Computed values

GGA-PBEsol gives Ba2NaO6At in Fm-3m, cubic (-1.2% [001] uniaxial strain) a volume of 15.0 A^3/atom.
r²SCAN predicts that the barium strontium iridium oxide BaSrIrO4 in I4mm, tetragonal has a volume of 14.7 A^3/atom.
GGA-PBEsol predicts that SnAg2S2Te in Cmc21, orthorhombic has a volume of 26.2 A^3/atom.
GGA-PBEsol predicts that Ca4ZnSe5 in R-3m has a volume of 23.9 A^3/atom.
r²SCAN+rVV10 predicts that the lanthanum iron germanide La3Fe2Ge2 in Immm, orthorhombic has a volume of 23.0 A^3/atom.
Measurements on C6H4ClNO2 (P-1) at ambient pressure find a volume of 11.01 Å³/atom (90 K, diffraction). PET-OMat-S+D3(BJ) (machine-learned potential) predicts that C6H4ClNO2 in P-1, triclinic (at 3 GPa) has a volume of 9.5 A^3/atom.
GGA-PBEsol gives the Y-Lu-Cu compound YLu2Cu3 in P4/mmm, tetragonal a volume of 19.1 A^3/atom.
r²SCAN gives the Pt-Cu-In compound PtCu6In in P-6m2, hexagonal a volume of 13.1 A^3/atom.
GGA-PBEsol predicts that the lead vanadium nitride Pb3VN3 in Cmcm, orthorhombic has a volume of 18.4 A^3/atom.
GGA-PBEsol predicts that the La-Co-Sn compound LaCoSn6 in P4/mmm, tetragonal (at 1 GPa) has a volume of 25.2 A^3/atom.
GGA-PBEsol predicts that SrHOCl in P63mc, hexagonal (ε_biax = +0.75% in the (11-20) plane) has a volume of 18.2 A^3/atom.
MACE-MPA-0 (machine-learned potential) predicts that the Fe-Pd compound Fe2Pd5 in C2/c, monoclinic (-1.6% [010] uniaxial strain) has a volume of 14.7 A^3/atom.